Mg3HgSe4 (space group Pmn21) by DFT-HSE06 => calculated min. direct gap 2.57 eV, calculated energy gap including spin-orbit interaction 2.45 eV, calculated minimum direct band gap with spin-orbit coupling 2.45 eV
C7H10CuN2O6 (space group P-1) by DFT-HSE06 => calculated min. direct gap 2.89 eV
monoclinic Ca3SeO6 (space group P21/c) by DFT-r2SCAN => calculated min. direct gap 3.67 eV
trigonal Sr3SeS2 (space group P-3m1) by DFT-HSE06 => calculated min. direct gap 3.74 eV, calculated energy gap including spin-orbit interaction 3.10 eV
cubic Pd2Gd2O7 (space group Fd-3m) by DFT-HSE06 => calculated min. direct gap 2.84 eV
spinel cadmium chromium selenide by DFT-HSE06 => calculated min. direct gap 1.65 eV; vs lab value: band gap = 1.3 eV (300 K)
rhombohedral AuLiI2 (space group R-3m) by DFT-HSE06 => calculated min. direct gap 3.48 eV, calculated energy gap including spin-orbit interaction 2.82 eV, calculated minimum direct band gap with spin-orbit coupling 3.10 eV
trigonal KRb2As2Cl9 (space group P321) by DFT-HSE06 => calculated min. direct gap 3.12 eV, calculated energy gap including spin-orbit interaction 3.09 eV
Ca4H5Si3B5O20 (space group P1) by DFT-HSE06 => calculated min. direct gap 7.58 eV, calculated energy gap including spin-orbit interaction 7.45 eV
double perovskite CoCa2TeO6 by DFT-HSE06 => calculated min. direct gap 3.61 eV, calculated energy gap including spin-orbit interaction 3.61 eV
orthorhombic InK3As2 (space group Ibam) by DFT-HSE06 => calculated min. direct gap 1.30 eV, calculated energy gap including spin-orbit interaction 1.28 eV
monoclinic Mn2Na2Se3 (space group C2/c) by DFT-HSE06 => calculated min. direct gap 2.99 eV
cubic Mg3N2 (magnesium nitride) (space group Ia-3) by GW (G0W0 from r²SCAN) => calculated min. direct gap 3.29 eV, quasiparticle weight at the valence band maximum 0.75, spectral weight of the quasiparticle peak at the CBM 0.81; vs lab value: band gap = 2.8 eV (anti-bixbyite)
monoclinic WAcO4F (space group C2/m) by DFT-HSE06 => calculated min. direct gap 6.27 eV, calculated energy gap including spin-orbit interaction 6.16 eV, calculated minimum direct band gap with spin-orbit coupling 6.26 eV
monoclinic CuRbCl4 (space group C2/c) by r²SCAN+rVV10 => calculated min. direct gap 0.92 eV
Li2SrCu2N2 (space group I41/amd) by DFT-HSE06 => calculated min. direct gap 1.12 eV, calculated energy gap including spin-orbit interaction 0.90 eV, calculated minimum direct band gap with spin-orbit coupling 1.11 eV
triclinic Re4O9Cl8 (space group P-1) by DFT-HSE06 => calculated min. direct gap 1.65 eV, calculated energy gap including spin-orbit interaction 1.60 eV, calculated minimum direct band gap with spin-orbit coupling 1.61 eV
Ca2Cu3O4Br2 (space group I4/mmm) by DFT-HSE06 => calculated min. direct gap 3.78 eV
rhombohedral Tb5Sm3N8 (space group R-3m) by DFT-HSE06 (remark: 4f levels left out) => calculated min. direct gap 0.72 eV
monoclinic UBa2Na3S6 (space group C2/m) by DFT-HSE06 => calculated min. direct gap 2.77 eV
Pr2NdPmN4 (space group P2/m) by DFT-HSE06 (remark: 4f levels left out) => calculated min. direct gap 0.56 eV
hexagonal CdSHBr (space group P63mc) by DFT-HSE06 => calculated min. direct gap 3.69 eV, calculated energy gap including spin-orbit interaction 3.62 eV
Na2CeVO4 (space group P2/m) by DFT-HSE06 => calculated min. direct gap 1.82 eV
trigonal RhPtMnO6 (space group P-31c) by DFT-HSE06 => calculated min. direct gap 0.47 eV